Calculated properties

Calculations on barium copper sulfur fluoride (P4/nmm, no. 129) with PBE0 yield a calculated E_g^dir of 3.420 eV. When it is measured, the band gap is 3.2 eV (P4/nmm, 298 K, bulk, undoped).
Calculations on SnSiO4 (Cmmm) (on the lattice of GeSiO4) with GW (G₀W₀@PBEsol) yield a calculated E_g^dir of 6.458 eV.
With GGA-PBE, we obtain for the hafnium tin oxide HfSnO4 (I4_1md, no. 109) (at 15 GPa) a calculated E_g^dir of 2.304 eV.
With GGA-PBE, we obtain for the indium gallium aluminum phosphide InGaAlP3 (P3m1, no. 156) (shear strain of +3% between the [0001] and [11-20] directions) a calculated E_g^dir of 0.963 eV.
Calculations on GeSi2N4 (P2_1/m, no. 11) (shear strain of +3% between the [010] and [100] directions) with PBE0@PBE yield a calculated E_g^dir of 5.888 eV.
With GW (G₀W₀@PBEsol), we obtain for ordered Si0.5Ge0.5 (P3m1, no. 156) a calculated E_g^dir of 1.511 eV.
Calculations on K4Cl3Br (Pmmm) (+2.4% biaxial strain in the (010) plane) with HSE06@PBE yield a calculated E_g^dir of 5.983 eV.
Calculations on HfSi3C4 (P3m1, no. 156) with GFN1-xTB (tight binding) yield a calculated E_g^dir of 1.311 eV.
Calculations on ordered Ge0.25Si0.75O2 (Immm, no. 71) (at 2 GPa) with PBE0@PBE yield a calculated E_g^dir of 6.757 eV.
Calculations on Zn3S2Se (Cc, no. 9) (-1.6% uniaxial deformation along [100]) with HSE06@PBE yield a calculated E_g^dir of 3.188 eV.
Calculations on tausonite (strontium titanate) (-1.2% uniaxial deformation along [110]) with GW (G₀W₀@LDA) yield a calculated E_g^dir of 3.703 eV. As measured, unstrained SrTiO3 (cubic perovskite, Pm-3m) has a smallest direct gap of 3.75 eV (Γ-Γ).
With HSE, we obtain for a sheet of HfSnS2Se2 (-1% uniaxial strain in its plane, at right angles to a shortest lattice vector) a calculated E_g^dir of 1.248 eV.
Calculations on tin disulfide (Fd-3m, no. 227) with PBE0@PBE yield a calculated E_g^dir of 2.863 eV. Measurements on SnS2 (P-3m1) find a smallest direct gap of 2.88 eV (optical measurement).
Calculations on the silver scandium oxide AgScO2 (R-3m, no. 166) with DFT-LDA yield a calculated E_g^dir of 2.525 eV.
With DFT-LDA, we obtain for GeFCl (P4/nmm, no. 129) a calculated E_g^dir of 2.388 eV.
Calculations on orthorhombic BaBr2 (Pnma) with HSE06@PBE yield a calculated E_g^dir of 5.345 eV.
Calculations on cristobalite-type BPO4 (I-4) (-1% biaxial strain in the (001) plane) with GGA-PBE yield a calculated E_g^dir of 7.460 eV.
Calculations on AlB3N4 (Imm2) (at 1.5 GPa) with HSE03 yield a calculated E_g^dir of 3.898 eV.
Calculations on the potassium tantalum niobium oxide K2TaNbO6 (P4/mmm, no. 123) (+2.4% uniaxial deformation along [001]) with HSE yield a calculated E_g^dir of 3.155 eV.
Calculations on KAgIn2Se4 (I-4) (at 2 GPa) with HSEsol (remark: doubtful: the step to a band edge, which was taken from another method's bands, may not hold here) yield a calculated E_g^dir of 0.998 eV.
Calculations on cubic perovskite lanthanum aluminate (biaxially strained by +1.5% in the (001) plane, cell otherwise fixed) with GGA-PBE yield a calculated E_g^dir of 3.351 eV. When unstrained LaAlO3 (perovskite, R-3c) is measured, the band gap is 5.6 eV.
With HSE, we obtain for the tin silicide Sn5Si7 (P3m1, no. 156) a calculated E_g^dir of 0.354 eV.
Calculations on ordered ZnS0.75Se0.25 (P3m1, no. 156) with HSE yield a calculated E_g^dir of 2.808 eV.
Calculations on BST50 (Pm, no. 6) with GGA-PBEsol yield a calculated E_g^dir of 2.634 eV. In experiments on BaSrTi2O6 (alloy, Pm-3m), the smallest direct gap is 3.96 eV (film, optical transmittance).
Calculations on KSrZrNbO6 (P4/nmm) with HSE06@PBE yield a calculated E_g^dir of 2.989 eV.
With HSE03, we obtain for Pb2ZrTiO6 (P4/mmm) a calculated E_g^dir of 2.660 eV.
Calculations on MoLaMgTlO6 (F-43m, no. 216) with GGA-PBE yield a calculated E_g^dir of 1.630 eV.
With HSE, we obtain for ordered Zr0.5Ti0.5S2 (P-3m1, no. 164) ((0001) biaxial strain, ε = +2.4%) (remark: doubtful: the step to a band edge, which was taken from another method's bands, may not hold here) a calculated E_g^dir of 0.931 eV.
Calculations on ordered Ge0.5Sn0.5O2 (P-6m2, no. 187) with GGA-PBEsol yield a calculated E_g^dir of 1.929 eV.
Calculations on the barium tin zirconium oxide BaSnZr2O6 (Pmm2, no. 25) ((001) biaxial strain, ε = -0.5%) with GGA-PBEsol yield a calculated E_g^dir of 2.947 eV.
Calculations on the hafnium tin sulfide HfSnS4 (Imma, no. 74) with GGA-PBEsol yield a calculated E_g^dir of 0.305 eV.
With HSE06@PBE, we obtain for wurtzite aluminum antimonide ((0001) biaxial strain, ε = +1.2%) a calculated E_g^dir of 1.328 eV. When unstrained AlSb (zincblende, F-43m) is measured, the smallest direct gap is 2.4 eV.